Calculated properties

Crystal; Space group; Case; Functional; Remark; Result; measured
GeSe2; Fdd2, #43; -; r2SCAN+SOC; The holes are so heavy that they may hop rather than move in bands, which the calculation assumes; undoped carriers of each sign (900 K) 7.3e+15 per cm³; -
α-ZnP2O6; C2/c, #15; valence-band holes; HSE06+SOC; -; "Seebeck coefficient at 600 K (doping 1e+18 per cm³) 843 μV/K; Seebeck coefficient at 600 K (doping 1e+19 per cm³) 645 μV/K; Seebeck coefficient at 600 K (doping 1e+20 per cm³) 447 μV/K; Seebeck coefficient at 600 K (doping 1e+21 per cm³) 251 μV/K"; -
C8HCsN4O2; P-1; electrons; HSE06+SOC; The electrons are so heavy that they may hop rather than move in bands, which the calculation assumes; "Seebeck coefficient at 900 K (doping 1e+18 per cm³) -787 μV/K; Seebeck coefficient at 900 K (doping 1e+19 per cm³) -588 μV/K; Seebeck coefficient at 900 K (doping 1e+20 per cm³) -390 μV/K; Seebeck coefficient at 900 K (doping 1e+21 per cm³) -188 μV/K"; -
InMg2SbN4; Pmn21, #31; -; r2SCAN meta-GGA; -; "largest longitudinal e 1.24 C/m²; largest longitudinal d 8.4 pC/N; largest shear d 11.2 pC/N; size of hydrostatic d 0.8 pC/N; largest longitudinal g 78.8 mV m/N; largest thickness coupling k2 7.1 %"; -
AlKAs2O7; P-1, #2; at a temperature of 600 K; r2SCAN meta-GGA; -; "lattice thermal conductivity (a) 1.4 W/(m K); lattice thermal conductivity (b) 1.6 W/(m K); lattice thermal conductivity (c) 1.4 W/(m K)"; -
CaGeSiO5; C2/c, #15; at a temperature of 600 K; r2SCAN meta-GGA; -; "frequency below which heat is carried (50%) 80 cm-1; frequency below which heat is carried (90%) 322 cm-1"; -
SnHf3O8; P2, #3; -; r2SCAN meta-GGA; -; "band gap's slope at 300 K (by vibrations at a fixed lattice) -0.72 meV/K; band gap's zero point shift (by vibrations at a fixed lattice) -528 meV; band gap's shift at 300 K (by vibrations at a fixed lattice) -648 meV"; -
BiGa3B4O12; R32, #155; electron carriers; r2SCAN+SOC; -; "Seebeck coefficient at 600 K (doping 1e+18 per cm³) -771 μV/K; Seebeck coefficient at 600 K (doping 1e+19 per cm³) -573 μV/K; Seebeck coefficient at 600 K (doping 1e+20 per cm³) -374 μV/K; Seebeck coefficient at 600 K (doping 1e+21 per cm³) -173 μV/K"; -
MgZnO2; Pmc21; -; r2SCAN meta-GGA; -; "elastic constant (C11) 209 GPa; elastic constant (C12) 115 GPa; elastic constant (C13) 103 GPa; elastic constant (C22) 201 GPa; elastic constant (C23) 102 GPa; elastic constant (C33) 186 GPa"; -
Zn2P2Se6; R-3, #148; at a temperature of 300 K; r2SCAN+rVV10; -; "frequency below which heat is carried in 100 nm grains (50%) 36 cm-1; frequency below which heat is carried in 100 nm grains (90%) 139 cm-1"; -
Zn7CdSe8; F-43m, #216; valence-band holes; HSE06+SOC; -; "Seebeck coefficient at 600 K (doping 1e+18 per cm³) 606 μV/K; Seebeck coefficient at 600 K (doping 1e+19 per cm³) 409 μV/K; Seebeck coefficient at 600 K (doping 1e+20 per cm³) 221 μV/K; Seebeck coefficient at 600 K (doping 1e+21 per cm³) 85 μV/K"; -
Sr3BaS4; Cmmm, #65; at a temperature of 600 K; r2SCAN+rVV10; -; "lattice thermal conductivity within one 100 nm grain (a) 2.1 W/(m K); lattice thermal conductivity within one 100 nm grain (b) 1.9 W/(m K); lattice thermal conductivity within one 100 nm grain (c) 2.4 W/(m K)"; -
Ruddlesden-Popper ZrSr2O4; -; valence-band holes; HSE06+SOC; -; "Seebeck coefficient at 600 K (doping 1e+18 per cm³) 721 μV/K; Seebeck coefficient at 600 K (doping 1e+19 per cm³) 522 μV/K; Seebeck coefficient at 600 K (doping 1e+20 per cm³) 326 μV/K; Seebeck coefficient at 600 K (doping 1e+21 per cm³) 145 μV/K"; -
minium (Pb3O4); -; valence-band holes; HSE06+SOC; -; "Seebeck coefficient at 300 K (doping 1e+18 per cm³) 642 μV/K; Seebeck coefficient at 300 K (doping 1e+19 per cm³) 444 μV/K; Seebeck coefficient at 300 K (doping 1e+20 per cm³) 253 μV/K; Seebeck coefficient at 300 K (doping 1e+21 per cm³) 90 μV/K"; -
InAsS3; Cmc21; -; r2SCAN and r2SCAN+rVV10; -; "largest Pockels coefficient 27.4 pm/V; largest n3r 917 pm/V; largest n3r over the permittivity along the field 18.0 pm/V"; -
La2O6S; C2/c, #15; at a temperature of 600 K; r2SCAN meta-GGA; -; "lattice thermal conductivity 1.9 W/(m K); isotopically pure lattice thermal conductivity 1.9 W/(m K); lattice thermal conductivity in 100 nm grains 1.7 W/(m K); lattice thermal diffusivity 0.69 mm²/s; isochoric heat capacity 2.69 MJ/(m³ K); heat capacity weighted anharmonic linewidth percent of frequency 5.4"; -
kappa-Ga2O3; Pna21, #33; -; r2SCAN meta-GGA; -; "refractive indices for light polarised (along a) 1.985; refractive indices for light polarised (along b) 1.968; refractive indices for light polarised (along c) 1.959"; Ga2O3 (Pna21): refractive index = 1.94 (film, 185 nm, at 633 nm, spectroscopic ellipsometry)
PtSiSb; Pbca, #61; -; HSE06+SOC; -; "undoped Seebeck coefficient (c, 300 K) 634 μV/K; undoped Seebeck coefficient (c, 600 K) 378 μV/K; undoped Seebeck coefficient (c, 900 K) 256 μV/K"; -
InSnBF6; C2, #5; -; HSE06 hybrid DFT; -; "electronic permittivity 2.47; refractive index 1.57; birefringence 0.061; reflectance below the gap 0.049; electronic polarisability 13.6 Å³ per formula unit"; -
Cu2Y2O5; Pnma, #62; at a temperature of 600 K; r2SCAN meta-GGA; -; "lattice thermal conductivity within one 100 nm grain (a) 2.4 W/(m K); lattice thermal conductivity within one 100 nm grain (b) 2.6 W/(m K); lattice thermal conductivity within one 100 nm grain (c) 2.3 W/(m K)"; -
Y2Ru3Ge5; Ibam; -; r2SCAN+SOC; The undoped crystal's own electrons and holes change the coefficient by 10 μV/K or more up to 10²⁰ per cm³ at 300 K, up to 10²¹ at 600 K and up to 10²¹ at 900 K, and the second set's often at heavier doping and lower temperature too. Those values hang on the overlap, and on giving electrons and holes the same relaxation time. HSE06 gives these bands no gap; "undoped carriers of each sign (300 K) 1.9e+20 per cm³; undoped carriers of each sign (600 K) 3.6e+20 per cm³; undoped carriers of each sign (900 K) 6.2e+20 per cm³"; -
orthorhombic MgGeN2; Pna21, #33; -; r2SCAN meta-GGA; signs depend on the cell's orientation; "electrons' part of the Pockels coefficient (r33) -0.32 pm/V; electrons' part of the Pockels coefficient (r23) 0.33 pm/V; electrons' part of the Pockels coefficient (r13) 0.37 pm/V; electrons' part of the Pockels coefficient (r51) 0.37 pm/V; electrons' part of the Pockels coefficient (r42) 0.32 pm/V"; -
HfRhCa2O6; P21/c, #14; at a temperature of 600 K; r2SCAN meta-GGA; -; "lattice thermal conductivity (a) 2.8 W/(m K); lattice thermal conductivity (b) 2.8 W/(m K); lattice thermal conductivity (c) 3.0 W/(m K)"; -
bismuthinite (Bi2S3); Pnma, #62; -; r2SCAN+rVV10 and r2SCAN; -; "strongest Raman line 246 cm-1; strongest Raman line percent of area 30; strongest Raman line efficiency 19000 ×10⁻⁹ per cm per sr; total Raman efficiency 65000 ×10⁻⁹ per cm per sr; mean electronic permittivity 11.86"; electronic permittivity = 10.9 (orthorhombic)
CdZnTeSe; R3m; -; r2SCAN+rVV10 and r2SCAN; signs depend on the cell's orientation; "piezoelectric stress coefficient (e15) 0.06 C/m²; piezoelectric stress coefficient (e22) 0.07 C/m²; piezoelectric stress coefficient (e31) 0.05 C/m²; piezoelectric stress coefficient (e33) -0.13 C/m²"; -
SnHgCu2Te2S2; Fmm2, #42; electron carriers; HSE06+SOC; -; "Seebeck coefficient at 900 K (doping 1e+18 per cm³) -116 μV/K; Seebeck coefficient at 900 K (doping 1e+19 per cm³) -186 μV/K; Seebeck coefficient at 900 K (doping 1e+20 per cm³) -120 μV/K"; -
NiCaP4O12; C2/c, #15; -; r2SCAN+U; -; "rms displacement along one axis at 0 K (Ca) 0.048 Å; rms displacement along one axis at 0 K (Ni) 0.041 Å; rms displacement along one axis at 0 K (P) 0.042 Å; rms displacement along one axis at 0 K (O) 0.061 Å"; -
HfNiAu; I4mm; -; r2SCAN meta-GGA; -; highest phonon energy 24 meV; -
Y2BaSe4; Pnma, #62; at a temperature of 600 K; r2SCAN+rVV10; -; "frequency below which heat is carried (50%) 46 cm-1; frequency below which heat is carried (90%) 112 cm-1"; -
ZnBi2O6; P-31m, #162; -; r2SCAN meta-GGA; may be too low, without LO-TO splitting; highest phonon frequency 596 cm-1; -
NaZnP; P4/nmm; -; HSE06+SOC; -; undoped Seebeck coefficient (900 K) -212 μV/K; -
Y2FeAlO6; P21/c; at 300 K; r2SCAN+U; -; "lattice thermal conductivity within one 100 nm grain (a) 4.6 W/(m K); lattice thermal conductivity within one 100 nm grain (b) 4.3 W/(m K); lattice thermal conductivity within one 100 nm grain (c) 5.0 W/(m K)"; -